DFT results

orthorhombic MgSiN2 (space group Pna21), +2% uniaxial strain along [100]; DFT-PBE; lattice parameter a 5.415 Å; lattice parameter b 6.441 Å; c-axis lattice parameter 5.018 Å; density ρ 3.051 g/cc; mean nearest-neighbour (NN) spacing 1.839 Å; shortest N–neighbor distance in the first coordination shell 1.745 Å; vs experimental value: MgSiN2 (Pna21): a = 5.271, b = 6.469, c = 4.984 Å (10 K, time-of-flight neutron powder diffraction, on the paper's own axes); unstrained MgSiN2 (Pna21): density = 3140 kg/m³ (ceramic, 300 K)